Simulation summary

Sc2Br3I3 [P-6] by DFT-PBE => volume 47.9 Å³ per atom
Ga2NAs [Cm] by vdW-DF-cx => volume 17.1 Å³ per atom
Na3As-type rubidium arsenide [P63/mmc], +2% biaxial strain parallel to (0001) by PBE+D4 => volume 46.4 Å³ per atom
GaAl5P6 [Cm] by GFN1-xTB (tight binding) => volume 21.6 Å³ per atom
silicon diselenide [Pa-3] by r2SCAN+D3(BJ) => volume 19.1 Å³ per atom; vs experiment: SiSe2 (Ibam): volume = 28.28 Å³/atom (diffraction)
C15 CaAl2 [Fd-3m], +1% biaxial strain parallel to (001) by DFT-PBEsol => volume 21.2 Å³ per atom; vs experiment: unstrained CaAl2 (Fd-3m): volume = 21.49 Å³/atom (diffraction)
Hf3Nb2N5 [R-3m], [1-100] axis strained uniaxially by -1% by DFT-PBEsol => volume 10.9 Å³ per atom
Ti5Nb [Pmmm], -1.2% biaxial strain parallel to (010) by DFT-PBE => volume 17.4 Å³ per atom
Be3HgO4 [I-42m] by r2SCAN+rVV10 => volume 8.9 Å³ per atom
SnTiN2 [R-3m] by SevenNet-l3i5 (machine-learned potential) => volume 12.6 Å³ per atom
In4SiO8 [C2/m], at 1.5 GPa by DFT-r2SCAN => volume 12.7 Å³ per atom
Pb2SnSe3 [I4/mmm], at 2 GPa by DFT-PBEsol => volume 26.8 Å³ per atom
beta-silicon nitride, input structure in space group P63/m by WC => volume 10.5 Å³ per atom; vs experiment: volume = 10.40 Å³/atom (295 K, diffraction)
CsCl-type LiAu [Pm-3m] by AM05 => volume 14.6 Å³ per atom
VCuO4 [Imma], +2% uniaxial strain along [001] by DFT (LDA) => volume 10.2 Å³ per atom
Zn3SSe2 [Cmc21], -1.5% biaxial strain parallel to (100) by DFT-PBEsol => volume 20.9 Å³ per atom